Calculated properties

We ran PBE0 on orthorhombic ordered Hf₀.₅Ti₀.₅O₂ in Pnc2, #30 and found that its calculated lowest direct bandgap is 5.499 eV. We ran DFT-HSE06 on monoclinic ordered Sn₀.₇₅Ge₀.₂₅S₂ in P2/m, #10 (cell parameters taken from Sn₃GeSe₈) and found that its calculated lowest direct bandgap is 1.533 eV. We ran revPBE on antiferrodistortive STO (-1.2% (001) biaxial strain) and found that its calculated lowest direct bandgap is 2.024 eV. Experimentally, unstrained SrTiO3 (perovskite, I4/mcm) has a band gap of 3.26 eV (single crystal, 3 K, optical absorption). When rock-salt BaTe in Fm-3m (-4.5% uniaxial strain along [111]) is calculated with GW (G₀W₀@PBE), the calculated lowest direct bandgap is 2.789 eV. When orthorhombic Ge₂N₂O in Cmc2₁, #36 is calculated with HSE06@PBE, the calculated lowest direct bandgap is 4.094 eV. We ran rSCAN on trigonal Ge₂SbScTe₅ in P3m1, #156 (under uniaxial strain of -0.8% in the [11̄00] direction) and found that its calculated lowest direct bandgap is 0.328 eV. When orthorhombic ordered AlAs₀.₅Sb₀.₅ in Pmn2₁, #31 (under uniaxial strain of -3% in the [010] direction) is calculated with DFT-HSE06, the calculated lowest direct bandgap is 1.654 eV. When trigonal BrI₂K₃ in P3̄m1, #164 is calculated with WC, the calculated lowest direct bandgap is 3.969 eV. We ran HSEsol on orthorhombic SrHfO₃ (strontium hafnate) in Amm2, #38 (under 10 GPa pressure) and found that its calculated lowest direct bandgap is 5.602 eV. As measured, SrHfO3 (Pnma) has a band gap of 6.1 eV (film, spectroscopic ellipsometry). We ran DFT-HSE06 on rhombohedral ordered PbSe₀.₅Te₀.₅ in R3̄m, #166 (cell parameters taken from Sn₂SeTe) and found that its calculated lowest direct bandgap is 0.633 eV. In the lab, unstrained PbSe0.5Te0.5 (alloy, Fm-3m) shows a band gap of 0.3 eV (300 K, optical gap). We ran HSE06@PBE on LaYLu2O6 in Pm (-2% uniaxial strain along [100]) and found that its calculated lowest direct bandgap is 5.378 eV. We ran HSE06@PBE on tetragonal magnesium telluride (MgTe₃) in P4̄2₁m, #113 and found that its calculated lowest direct bandgap is 1.158 eV. We ran PBE+D3(BJ) on K2NiF4-type Rb2MgF4 in I4/mmm and found that its calculated lowest direct bandgap is 6.566 eV. When monoclinic ordered Mg₀.₂₅Zn₀.₇₅S in Pm, #6 (+2.4% [010] uniaxial strain, lateral dimensions fixed) is calculated with PBE+D4, the calculated lowest direct bandgap is 2.317 eV. In the lab, Mg0.25Zn0.75S (alloy, P63mc) shows a band gap of 3.95 eV (film, 300 K, optical transmission). When ellisite (AsS₃Tl₃) is calculated with rSCAN, the calculated lowest direct bandgap is 1.389 eV. We ran HSE06@PBE on hexagonal cadmium telluride in P6₃mc, #186 (+0.8% (0001) biaxial strain) and found that its calculated lowest direct bandgap is 1.532 eV. As measured, CdTe (P63mc) has a band gap of 1.47 eV (film, UV-Vis absorption).